Within HSE06, hexagonal HfSiC$_2$ (P6$_3$mc) (under an applied pressure of 2.5 GPa) is found to have a calculated minimum direct energy gap of 1.807 eV.

Within DD-RSH-CAM, monoclinic CdBiSbF$_8$ (Cm) is found to have a calculated minimum direct energy gap of 8.056 eV.

orthorhombic MgZn$_3$S$_4$ (Pmm2) was studied in PBEsol+U, where its calculated minimum direct energy gap equals 2.625 eV. In the lab, Zn0.75Mg0.25S (alloy, P63mc) shows a band gap of 3.95 eV (film, 300 K, optical transmission).

tetragonal InBN$_2$ (P$\bar{4}$m2) (+1.5% (110) biaxial strain, out-of-plane dimension fixed) was studied in HSE06, where its calculated minimum direct energy gap equals 1.782 eV.

Within DD-PBE0, monoclinic RbKAuAs (P2$_1$/m) is found to have a calculated minimum direct energy gap of 1.760 eV.

Within LDA, MgSbO2F (P21/m) (-1% uniaxial strain along [001]) is found to have a calculated minimum direct energy gap of 3.708 eV.

Within HSE06, tetragonal B$_3$N$_2$P (I$\bar{4}$m2) (biaxially strained by -0.75% in the (110) plane) is found to have a calculated minimum direct energy gap of 2.623 eV.

Within RS-DDH, monoclinic K$_2$HgSiS$_3$Se (Cm) is found to have a calculated minimum direct energy gap of 2.892 eV.

triclinic CsSiS$_3$ (P$\bar{1}$) (lattice fixed to that of CsSiSe$_3$) was studied in r2SCAN, where its calculated minimum direct energy gap equals 2.735 eV.

Within LC-ωPBE, trigonal MgHg$_5$Se$_4$Te$_2$ (P3m1) is found to have a calculated minimum direct energy gap of 4.164 eV.

Y2O2S (P-3m1) (on the lattice of Bi2O2S) was studied in HSE06, where its calculated minimum direct energy gap equals 4.004 eV.

Within optB88-vdW, bismuthinite (Bi2S3) (Pnma) (-2.4% uniaxial strain along [001]) is found to have a calculated minimum direct energy gap of 1.268 eV. As measured, Bi2S3 (Pnma) has a smallest direct gap of 1.7 eV (electrodeposited film).

tetragonal OsGa$_3$ (P4$_2$/mnm) (biaxially strained by -1.2% in the (001) plane) was studied in PBEsol, where its calculated minimum direct energy gap equals 0.840 eV.

Within HSE06, Hg4ZnS3Se2 (R3m) is found to have a calculated minimum direct energy gap of 0.294 eV.

Within HSE06, ScAlN2 (P-4m2) (+1% biaxial strain in the (110) plane) is found to have a calculated minimum direct energy gap of 4.219 eV.

Within GW (G₀W₀@HSE06), half-Heusler NbIrGe is found to have a calculated minimum direct energy gap of 1.890 eV.

In2Al3GaAs4P2 (Cm) (at 4 GPa) was studied in DD-RSH-CAM, where its calculated minimum direct energy gap equals 1.598 eV.

rhombohedral AuRhS$_2$ (R$\bar{3}$m) was studied in CAM-B3LYP, where its calculated minimum direct energy gap equals 5.069 eV.

monoclinic K$_3$AlGa$_2$O$_6$ (C2/m) was studied in CAM-B3LYP, where its calculated minimum direct energy gap equals 8.801 eV.

Within MGGAC, PtP2 (C2/c) is found to have a calculated minimum direct energy gap of 0.655 eV.

Within LC-ωPBE, TlAlMo2O8 (P-3m1) is found to have a calculated minimum direct energy gap of 11.25 eV.

Within HSE06, BaCaZnAs2 (Cmc21) is found to have a calculated minimum direct energy gap of 1.264 eV.

Within GW (G₀W₀@r²SCAN), monoclinic LaAlTe$_2$ (Pm) is found to have a calculated minimum direct energy gap of 0.888 eV.

Within HSE06, monoclinic PbZnSe$_2$ (Cm) (lattice fixed to that of CdZnSe$_2$) is found to have a calculated minimum direct energy gap of 2.008 eV.